[PET-OMAD-S (machine-learned potential)] A15 Nb3Os [Pm-3n]: volume = 16.8 Å^3/atom; vs experimental value: volume = 16.93 Å³/atom (diffraction)
[PET-MAD-S 1.6 (machine-learned potential)] ordered InSe0.125S0.125Te0.75 [Cmm2]: volume = 31.8 Å^3/atom
[r2SCAN] ThSbTe [P4/nmm], +2% biaxial strain in the (100) plane: volume = 30.9 Å^3/atom
[PET-OMat-S+D3(BJ) (machine-learned potential)] GeSi2O6 [C2], biaxial ε_∥ = +1%, (010) plane: volume = 13.2 Å^3/atom
[PBE+D3(BJ)] SnSSe [Cm]: volume = 24.1 Å^3/atom
[PBE] Pr6Fe16Ge7 [Fm-3m]: volume = 16.5 Å^3/atom
[r2SCAN] NbCoCu [Imma], -2.4% uniaxial strain along [001]: volume = 13.3 Å^3/atom
[PET-MAD-S 1.6 (machine-learned potential)] Tl3Al3P3SbAs2 [P31m], pressurized to 2 GPa: volume = 25.4 Å^3/atom